Computed values

Crystal; Space group; Case; Theory; Remark; Volume [Å³/atom]; experiment
MgZnSn2O6; R3; +3.6% biaxial strain in the (0001) plane; PBEsol; -; 12; -
SnCdO2 (tin cadmium oxide); P4mm; -; rev-vdW-DF2; -; 18; -
Ni3SnPbS2 (nickel tin lead sulfide); R-3m; +2% biaxial strain in the (0001) plane; r²SCAN; -; 17; -
Cs4P2S5; Cm; -; PET-OMat-S (machine-learned potential); -; 38; -
Bi2TiAlO6 (bismuth titanium aluminum oxide); Fm-3m; at 9 GPa; PBE; -; 11; -
MgAg2SiTe4; Ama2; -; PBEsol; -; 31; -
L12 TiZn3; Pm-3m; -; WC; -; 14; volume 15.20 Å³/atom (diffraction)
TaW6; Fmmm; -2% biaxial strain in the (010) plane; GFN1-xTB (tight binding); -; 17; -
Ni-Pd compound Ni2Pd; P-3m1; -; EAM (force field); -; 12; -
ordered Ta0.5Nb0.5O2; Cmmm; -; PBEsol; -; 12; -
ordered CdSe0.25Te0.75; P4/mmm; -; r²SCAN; -; 27; -
ordered NiGa0.5Al0.5; P4/mmm; -; RPBE; -; 13; -
barium iron tantalate; P4/mmm; -; PET-OMat-S (machine-learned potential); -; 14; -
Hf3TiO8; P4/mmm; -; MACE-MPA-0 (machine-learned potential); -; 11; -
Zn-Mn-Ir compound ZnMn5Ir2; Amm2; -; PBE; doubtful; 13; -
Ba2MgCl4I2; I4/mmm; at 1.5 GPa; PBEsol; -; 34; -
PbZnI4 (lead zinc iodide); P3m1; -; PBE+D3(BJ); -; 36; -
Sb2AlP2As; P3m1; -; MACE-MPA-0 (machine-learned potential); doubtful: it relaxed to a cell whose proportions differ from the given one's by over 8%; 29; -
Ag2CuLaCl6 (silver copper lanthanum chloride); Fm-3m; at 2 GPa; PBE+D3; -; 26; -
kesterite CZTSe; I-4; -; PBE; -; 24; Cu2ZnSnSe4 (I-42m): volume 22.93 Å³/atom (diffraction)
ordered In0.5Al0.5P0.5As0.5; Pmm2; -; revPBE+D3(BJ); -; 24; -
bismuth selenobromide; Pnma; -; rVV10; -; 31; -
TiCo; R-3m; -; PBE; -; 14; -
ordered Zr0.25Ti0.75N; Pm-3m; +2% uniaxial strain along [001]; GFN1-xTB (tight binding); -; 10; -